## monoclinic LaLuCu2O5 (Cm, no. 8)
HSE06 results
remark: doubtful: it includes the strain energy of another functional's geometry
formation energy: -2.2 eV atom⁻¹

## Pt5Cu3 (R-3m), neutral Cu vacancy, 32-atom cell
WC results
density of states within about 0.4 eV of the Fermi energy: 0.817 states/eV per atom

## monoclinic Ga4Se3S (C2/m, no. 12), isolated sheet, 1-layer-thick film
LDA results
electron effective mass m*: 0.18 m_0

## hexagonal NbAu2 (P6/mmm, no. 191), Mg atom occupying an Au lattice site (Mg_Au), 1/18 substitution
PBEsol results
ΔE_sub: 0.1 eV

## hexagonal Mg6ZnIn2 (P-62m, no. 189), Cd atom occupying a Mg lattice site (Cd_Mg) (12-fold site), 1/18 substitution
HSE06 results
remark: doubtful: it includes the strain energy of another functional's geometry
ΔE_sub: 0.1 eV

## monoclinic Na2MgZrSe4 (P2/m, no. 10)
MACE-MPA-0 (machine-learned potential) results
formation energy: -1.3 eV atom⁻¹

## monoclinic Rb3FeO3 (C2/m, no. 12), Cd atom occupying a Fe lattice site (Cd_Fe), 1/4 substitution
r2SCAN results
total magnetic moment per cell: 4 μB
maximum local spin moment: 3.681 μB

## trigonal Ba3Ti2MnO9 (P-3m1, no. 164), neutral vacant Ti site (Va_Ti), 30-atom supercell, elemental reference states
r2SCAN+rVV10 results
remark: doubtful: it includes the strain energy of another functional's geometry
formation energy: 14.0 eV

## monoclinic Pb4CdTe2Se3 (Cm, no. 8)
r2SCAN results
electron effective mass m*: 0.16 m_0

## hexagonal CrAl3 (P63/mmc, no. 194), (0001) surface plane, 4.5 Å slab
TM results
net magnetic moment μ: 0.8 Bohr magnetons per atom

## tetragonal Ni8Cu (I4/mmm, no. 139)
EAM (force field) results
atomic volume: 11 Å^3/atom

## HgI2, sheet
HSE06 results
electron affinity (EA): 4.2 eV

## tetragonal CsSrTeF (P4/nmm, no. 129)
LDA results
formation energy: -2.3 eV atom⁻¹

## Mo2SnS6 (P3m1), Fe substituting for Mo (site 1 of 2), 1 in 8
vdW-DF2 results
remark: doubtful
ΔE_sub: 2.5 eV

## orthorhombic Mo2C (Pnnm, no. 58), neutral vacant Mo site (Va_Mo), cell size N_atoms = 24
PBEsol results
remark: doubtful: the average over energy may be far from the value at the Fermi level itself, and can even change the other way
density of states within about 0.4 eV of the Fermi energy: 0.572 states/eV per atom

## tetragonal SrMgPd2Ga (I-4m2, no. 119), Zn atom occupying a Ga lattice site (Zn_Ga), 1/5 substitution
r2SCAN+SOC results
density of states within about 0.4 eV of the Fermi energy: 0.424 states/eV per atom

## tetragonal TaIr4Al5 (P4/mmm, no. 123)
PBEsol results
density of states within about 0.2 eV of the Fermi energy: 0.244 states/eV per atom
VRH shear modulus G: 120.2 GPa
Young's modulus (Voigt–Reuss–Hill average): 305.7 GPa
C11: 404.4 GPa
C12: 127.2 GPa
C13: 160.9 GPa

## hexagonal RbScTe2 (P63/mmc, no. 194), (11-20) surface plane, 4.3 Å slab
HSE06 results
calculated electronic band gap: 2.7 eV

## RuCo2Pt2Al5 (Amm2)
PBEsol results
formation energy: -0.8 eV atom⁻¹

## monoclinic ZnInAl10 (C2/m, no. 12)
MACE-MPA-0 (machine-learned potential) results
VRH shear modulus G: 20.75 GPa
Young's modulus (Voigt–Reuss–Hill average): 57.05 GPa
maximum phonon frequency at Γ (simulation cell): 259.9 cm-1
mixing energy relative to ZnAl5 and InAl5 in the Cmmm structure: 9.857 meV per atom
νH: 0.375
longitudinal wave speed cL in a polycrystal: 5.346 km s⁻¹

## YTi2Al4 (I4/mmm), (100) surface, 6.8 Å film
HISS results
calculated electronic band gap: 0.0 eV

## triclinic Cu2C3S3 (P-1, no. 2), Be atom occupying a S lattice site (Be_S) (site 1 of 3), 1/12 substitution
r2SCAN results
unit cell dimension a: 3.807 Å
b: 8.588 Å
cell length c: 8.272 Å
average distance from the dopant site to its nearest neighbor: 1.676 Å
atomic volume change ΔΩ/Ω0: -0.243 %

## tetragonal Ba2InGa7 (P-4m2, no. 115), neutral Ba on the Ga site (Ba_Ga) (site 2 of 5), 30-atom supercell, elemental reference states
MS-PBEl results
remark: doubtful: it includes the strain energy of another functional's geometry
formation energy: 1.8 eV

## rhombohedral Ni3AuSn6 (R-3m, no. 166), (11-20) surface plane, 4.3 Å slab
r2SCAN results
average nearest-neighbour interatomic distance: 2.586 Å
film thickness t from the outermost nuclear positions: 2.386 Å
minimum distance between any two atoms: 2.538 Å

## MnFe2Al (F-43m), neutral Fe vacancy (next to 4 Fe and 4 Mn), 32-atom cell
PBEsol+DMFT results
maximum long-time d-shell magnetic moment in the paramagnetic phase: 2.981 μB
largest unscreened (instantaneous) d-shell local moment: 3.275 μB

## D022 VAl3 (I4/mmm, no. 139), Li atom occupying a vanadium lattice site (Li_V), 1/9 substitution
r2SCAN results
density of states within about 0.4 eV of the Fermi energy: 0.257 states/eV per atom

## monoclinic Ti10VSb5 (C2, no. 5), neutral vanadium on the Sb site (next to 10 Ti), cell size N_atoms = 32
r2SCAN results
average outward relaxation of the first-neighbor shell around the defect: -0.119 Å
maximum host-atom displacement: 0.323 Å

## monoclinic ScVO4 (P2/c, no. 13)
DD-RSH-CAM results
calculated widest DOS gap near the Fermi level EF: 4.529 eV
calculated ε(lowest unoccupied) − ε(highest occupied): 4.529 eV
measured: ScVO4 (I41/amd): optical gap 3.49 eV (77 K, lowest band of the luminescence excitation spectrum)

## tetragonal TbNi2P2 (I4/mmm, no. 139)
r2SCAN results
remark: doubtful: it includes the strain energy of another functional's geometry
formation energy: -1.1 eV atom⁻¹

## rhombohedral Zn7Se5Te2 (R3m, no. 160), neutral vacant Zn site (Va_Zn) (site 7 of 7), cell size N_atoms = 42
PBEsol results
remark: doubtful
total magnetic moment per cell: 0.393 μB
maximum local spin moment: 0.054 μB

## tetragonal ScCrO4 (I41/amd, no. 141)
PBEsol results
atomic volume: 11 Å^3/atom

## monoclinic Bi2Te2O (C2/m, no. 12)
r2SCAN+D3(BJ) results
bulk modulus K: 35 GPa